DFT results

According to GGA-PBE, B2 FeRh (Pm-3m) has an a-axis length of 3.012 Å. In the lab, FeRh (Pm-3m) shows a = 2.99 Å (B2 (CsCl-type)).
At the GGA-PBEsol level, gamma-Si2GeN4 shows an average volume per atom of 8.8 A^3/atom.
According to GGA-PBE, ZrVSi (P4/nmm) has an electronic DOS in a window of about ±0.4 eV centered on the Fermi energy of 0.552 states/eV per atom.
According to LDA, a neutral vacant Te site (Va_Te) (site 3 of 4) in GeSc4Te7 (P-3m1) (36 atoms/cell) (remark: doubtful: the moment doesn't fit the electron count, so bands are partly filled on this k-mesh) has a total spin magnetic moment of the cell of 0.616 Bohr magnetons and a maximum local spin moment of 0.144 Bohr magnetons.
According to GGA-PBEsol, a neutral Rb vacancy in CsRb3H4 (Pm-3m) (32-atom cell, from the pure elements) has a formation energy E_f of 2.65 eV.
According to AM05, Pt4Ni3PdSi8 (Pm) (remark: doubtful: it includes the strain energy of another functional's geometry) has a formation energy per atom of -0.68 eV atom⁻¹.
At the GGA-PBEsol level, a (110) slab of monoclinic In2Ge2O7 (slab thickness = 10.5 Å) shows an EA of 5.81 eV.
According to GGA-PBE, a neutral Se-on-S antisite (Se_S) (site 3 of 5) in a sheet of TiSn3S7Se (36 atoms/cell) has an IP of 6.41 eV.
According to MACE-MPA-0 (machine-learned potential), a neutral vacant O site (Va_O) (site 7 of 8) in ordered Hf0.75Zr0.25O2 (P1) (24-atom simulation cell, with respect to the elemental phases) has a formation energy E_f of 6.16 eV.
At the r2SCAN+D4 level, a neutral vacant In site (Va_In) in ordered In0.5Ga0.5P (P3m1) (36 atoms/cell) (remark: doubtful) shows a total spin magnetic moment of the cell of 0.250 Bohr magnetons and a maximum local spin moment of 0.068 Bohr magnetons.
At the optB86b-vdW level, a (11-20) slab of RhCo (R-3m) (slab thickness = 7.8 Å) shows a work function of 4.61 eV.
According to HSE, ordered ZrSe1.25S0.75 (P1) (remark: doubtful: it includes the strain energy of another functional's geometry) has a mixing energy relative to ZrS2 and ZrSe2 in the P21/c structure of 18.62 meV atom⁻¹.
According to GGA-PBEsol, a substitutional N impurity at the O site (N_O) (next to 1 Si and 1 Ti) in TiSiO4 (P321) (dopant: N, 4.17%) has a total spin magnetic moment of the cell of 1 Bohr magnetons.
According to HSE06@PBE, PbZr3O4F6 (Fm-3m) has a calculated energy gap of 4.24 eV.
At the r²SCAN level, TiFeCo2 (Fm-3m) (remark: doubtful: it includes the strain energy of another functional's geometry) shows a formation energy per atom of -0.30 eV atom⁻¹.
At the GGA-PBE level, a (110) slab of TiRu2Cu (P4/mmm) (slab thickness = 6.5 Å) shows an electronic DOS in a window of about ±0.2 eV centered on the Fermi energy of 1.130 states/eV per atom.
At the HSE06@PBE level, a (100) slab of SrAgSeF (P4/nmm) (slab thickness = 6.3 Å) shows an EA of 2.89 eV.
According to GGA-PBE, a (110) slab of zincblende TiC (F-43m) (slab thickness = 10.0 Å) has a mean nearest-neighbour distance of 2.002 Å, a slab thickness d between the centres of the outermost atoms of 8.220 Å and a minimum interatomic distance of 1.977 Å.
At the HSE03 level, Cs2PbSnI5Br (Pmmm) (remark: doubtful: it includes the strain energy of another functional's geometry) shows a mixing energy relative to Cs2PbSnBr6 and Cs2PbSnI6 in the P4/mmm structure of 14.02 meV atom⁻¹.
According to r2SCAN+rVV10, BaSrTi2O6 (R3m) has a calculated largest E_g near the Fermi energy of 2.519 eV and a calculated HOMO-LUMO gap of 2.519 eV. As measured, Ba0.5Sr0.5TiO3 (alloy, Pm-3m) has an optical gap of 3.96 eV (film).
At the GGA-PBE level, a (001) slab of stolzite (PbWO4) (slab thickness = 11.9 Å) shows a γ_surf of 0.29 J/m².
At the PBE+D3(BJ) level, a 2D sheet of NbWSn2S8 (Cm) (1-layer) shows a cleavage energy E_cl of 0.44 J/m².
At the PET-OMat-S (machine-learned potential) level, a (11-20) slab of ordered ZnS0.5Se0.5 (P3m1) (slab thickness = 5.9 Å) shows a γ_surf of 0.32 J/m².
At the r2SCAN+D3(BJ) level, NaCl-type ScC shows an electronic DOS in a window of about ±0.4 eV centered on the Fermi energy of 0.683 states/eV per atom.